Simulation summary

At the PBE+U level, CdMgF4 in Cmmm shows a computed minimum direct band gap of 4.339 eV. At the PBEsol level, an isolated sheet of niobium rhenium sulfide (NbReS4) (under an in-plane biaxial strain of +1.2%) shows a computed minimum direct band gap of 1.524 eV. According to GW (G₀W₀@PBE), wurtzite magnesia in P6_3mc has a computed minimum direct band gap of 5.550 eV. Experiment gives MgO (Fm-3m) a band gap of 7.83 eV. At the PBE level, wurtzite cadmium selenide (-0.8% (0001) biaxial strain) shows a computed minimum direct band gap of 0.639 eV. Measurements on unstrained CdSe (P63mc) find a band gap of 1.74 eV (300 K). At the PBE level, half-Heusler NiHfSi (-2.25% (001) biaxial strain) shows a computed minimum direct band gap of 1.000 eV. At the rev-vdW-DF2 level, PHF2 in P212121 shows a computed minimum direct band gap of 3.332 eV. At the r²SCAN+rVV10 level, monoclinic ordered ScIn0.5Ga0.5S3 in Cm shows a computed minimum direct band gap of 2.086 eV. At the r²SCAN+D3(BJ) level, trigonal Se in P3221 shows a computed minimum direct band gap of 0.729 eV. In experiments on it, the smallest direct gap is 1.95 eV (at an unstated temperature). According to GW (G₀W₀@PBE), cubic potassium strontium hydride (KSrH3) in Pm-3m has a computed minimum direct band gap of 3.293 eV. At the HSE06 level, tetragonal ScLuO2Br2 in P4mm shows a computed minimum direct band gap of 5.149 eV. According to B3LYP, hexagonal ordered Sc0.5Al0.5N in P-6m2 (shear strain of +3% between the [1-100] and [0001] directions) has a computed minimum direct band gap of 3.626 eV. According to PBEsol, trigonal lanthanum scandate (LaScO3) in P3m1 has a computed minimum direct band gap of 3.604 eV. As measured, LaScO3 (Pnma) has a band gap of 6.0 eV (onset of optical conductivity). According to PBE, beta-cristobalite silicon dioxide in I-42d (+1% (001) biaxial strain) has a computed minimum direct band gap of 5.661 eV. Measurements on unstrained SiO2 (P42/mnm) find an optical gap of 8.75 eV (single crystal, 290 K, optical absorption threshold). According to r²SCAN+rVV10, cubic ordered In0.75Ga0.25N in P-43m has a computed minimum direct band gap of 0.277 eV. At the LDA level, rhombohedral Al2Cs2SO3 in R-3m shows a computed minimum direct band gap of 3.599 eV. At the PBE level, cubic ordered Sc0.75In0.25N in Pm-3m shows a computed minimum direct band gap of 0.699 eV. At the revPBE level, an isolated sheet of NiAsS3 shows a computed minimum direct band gap of 0.427 eV. At the HSE06@PBE level, LiBiHf2O6 in P4/mmm shows a computed minimum direct band gap of 3.971 eV. According to PBE0@PBE, monoclinic hafnium orthosilicate (HfSiO4) in P2_1/c (using the GeSiO4 cell parameters) has a computed minimum direct band gap of 6.430 eV. According to PBEsol, SnSi7Ge8 in P-4m2 has a computed minimum direct band gap of 0.194 eV. At the LAK level, CdSn3O4 in P4mm shows a computed minimum direct band gap of 1.409 eV. At the HSE06 level, cubic indium(III) arsenide in F-43m (shear strain of +5.4% between the [001] and [110] directions) (remark: doubtful: the gap is so narrow that the bands may be crossed or inverted) shows a computed minimum direct band gap of 0.071 eV. Measurements on unstrained InAs (sphalerite, F-43m) find a band gap of 0.36 eV (at Γ). According to r2SCAN, monoclinic ordered In0.25Ga0.25Al0.5P in Pm has a computed minimum direct band gap of 1.844 eV. According to PBE, an isolated sheet of ordered Cd0.5Mg0.5Cl2 (under an in-plane biaxial strain of +1.6%) has a computed minimum direct band gap of 4.118 eV.